Computed values

WC predicts that a (100)-oriented film of ZrO2 (zirconium oxide) (roughly 9 angstroms thick) has a CBM depth below vacuum of 2.19 eV.

PBE+D3(BJ) gives a free-standing 2D crystal of β-lead monoxide (Pbcm, orthorhombic) (N = 4 layers) a mean nearest-neighbor separation of 2.256 Å, a thickness excluding van der Waals radii of 20.43 Å and an avg. interlayer spacing of 5.899 Å.

DFT-PBE predicts that a Ga3AsSb2(11-20) slab (P3m1, trigonal) (film thickness 8.6 Å) has a γ_surf of 0.43 J/m2.

DFT-PBEsol predicts that Pb substituting for Al in V2AlC MAX phase (P63/mmc) (1 in 8) has a N(E) within ~0.4 eV of EF of 0.586 states/eV per atom.

DFT-PBEsol gives B substituting for C in Ti2CN (R-3m) (1 in 7) a N(E) within ~0.4 eV of EF of 0.302 states/eV per atom.

DFT-PBE predicts that Ti4Ba2PbSrO12 (I4/mmm, tetragonal) (remark: doubtful: it includes the strain energy of another functional's geometry) has a heat of formation of -2.86 eV atom⁻¹.

Experiment gives Si3N4 (phase not stated) a mean surface energy of 1.8 J/m² (clean powder). PET-OMat-S (machine-learned potential) gives a beta-silicon nitride(0001) slab (film thickness 5.8 Å) a γ_surf of 2.61 J/m2.

Experimentally, SrSi6N8 (Imm2) has a band gap of 3.6 eV (powder, diffuse reflectance edge). DFT-PBE predicts that SrSi6N8 (Imm2, orthorhombic) has a calculated widest band gap in the vicinity of the Fermi level of 3.223 eV and a calculated energy separation between the highest filled and lowest empty states of 3.223 eV.

DFT-r2SCAN gives an orthorhombic copper germanium selenide(100) slab (film thickness 4.0 Å) a CBM depth below vacuum of 4.08 eV.

r²SCAN+D3(BJ) gives HfSSe (Cm) an avg. interlayer spacing of 6.082 Å.

In the lab, bulk TiO2 (brookite, Pbca) shows a band gap of 3.0 eV. optB88-vdW gives the (010) face of brookite (titania) (film thickness 13.9 Å) a calculated VBM–CBM gap of 2.23 eV.

DFT-PBE predicts that phosphorus-site tellurium (TeP) in ZnSnP2 (zinc tin phosphide) (P-4m2, tetragonal) (substitution level 1/16) has a lattice parameter a of 4.094 Å, a unit-cell edge length c of 5.717 Å, an average of the 4 shortest interatomic distances from the doping site of 2.791 Å and an atomic volume change ΔΩ/Ω0 of 3.253 %.

DFT-PBEsol predicts that A15 AuNb3 has a heat of formation of -0.14 eV atom⁻¹.

In experiments on undoped LiF (Fm-3m), the band gap is 13.6 eV (direct, at zone centre). HSE06@PBE predicts that a neutral fluorine vacancy (VF) in LiF (lithium fluoride) (supercell of 54 atoms) has a calculated widest band gap in the vicinity of the Fermi level of 7.059 eV, a calculated energy separation between the highest filled and lowest empty states of 2.391 eV, a total magnetization of the cell of 1 Bohr magnetons and a highest spin moment of any atom of 0.027 Bohr magnetons.

DFT-PBE predicts that phosphorus-site silicon (SiP) in Li2PNO2 (Cmc21, orthorhombic) (substitution level 1/6) (remark: doubtful: it includes the strain energy of another functional's geometry) has a substitution energy E_sub of 1.00 eV.

r²SCAN+D3(BJ) predicts that a free-standing 2D crystal of SnTiZr2N4Cl4 (Fmm2, orthorhombic) (N = 2 layers) has an ionization potential (IP) of 6.83 eV.

DFT-PBEsol gives Cd5S2SeTe2 (R3m) a lowest zone-centre optic mode frequency (negative when imaginary) of 21.04 1/cm.

revTPSS predicts that a neutral S vacancy in galena (PbS) (Fm-3m) (54-atom cell) has a calculated energy separation between the highest filled and lowest empty states of 0.000 eV.

DFT-PBEsol gives the (101) surface of AgO (P42/mmc) (8.3 Å film) a N(E) within ~0.2 eV of EF of 0.594 states/eV per atom.

HSE06@PBE gives phosphorus-site nitrogen (NP) (next to 4 Ga) in ordered Ga0.75Al0.25P (Amm2, orthorhombic) (substitution level 1/16) a calculated widest band gap in the vicinity of the Fermi level of 1.680 eV and a calculated energy separation between the highest filled and lowest empty states of 1.680 eV.

When bulk TaTe2 (C2/m) is measured, the band gap is 0 eV (metallic, no gap). DFT (LDA) predicts that a free-standing 2D crystal of 1T'-tantalum ditelluride (N = 2 layers) has a calculated VBM–CBM gap of 0.00 eV.

DFT-r2SCAN gives the (101) surface of C16 Zr2Ni (I4/mcm) (6.0 Å film) a work function of 3.54 eV.

PET-OMat-S (machine-learned potential) gives a delafossite CoPdO2(11-20) slab (R-3m, rhombohedral) (film thickness 7.2 Å) a γ_surf of 1.25 J/m2.

r²SCAN+SOC predicts that a CdSnSeTe(11-20) slab (R3m, rhombohedral) (film thickness 6.5 Å) has a CBM depth below vacuum of 3.52 eV.

PET-OMAD-S (machine-learned potential) gives an ordered InP0.5Sb0.5(11-20) slab (R3m, rhombohedral) (film thickness 8.8 Å) a γ_surf of 0.44 J/m2.

DFT-PBEsol gives Ga substituting for Cd (site 4 of 4) in MgCd4Se3Te2 (Cm) (1 in 12) (remark: doubtful) a substitution energy E_sub of 0.76 eV.

HSE06@PBE gives a rock-salt sodium fluoride(001) slab (film thickness 6.8 Å) a CBM depth below vacuum of 0.84 eV.

DFT-r2SCAN predicts that rock-salt zirconium mononitride has a N(E) within ~0.4 eV of EF of 0.318 states/eV per atom.

PBEsol+D3 predicts that an ordered Ge0.5Si0.5O2(001) slab (P21/c, monoclinic) (film thickness 9.4 Å) has a CBM depth below vacuum of 4.60 eV.

Measurements on CuInSe2 (chalcopyrite, I-42d) find an electron affinity of 4.6 eV (300 K). DFT-r2SCAN gives the (110) surface of chalcopyrite CuInSe2 (I-42d) (8.1 Å film) a CBM depth below vacuum of 4.26 eV.

DFT-PBE predicts that a (0001) film of In (about 14 Å thick, with Al for the outermost In) has a N(E) within ~0.2 eV of EF of 0.550 states/eV per atom.

PBE0@PBE gives a SrLiSb(010) slab (Pnma, orthorhombic) (film thickness 4.7 Å) a calculated VBM–CBM gap of 1.94 eV.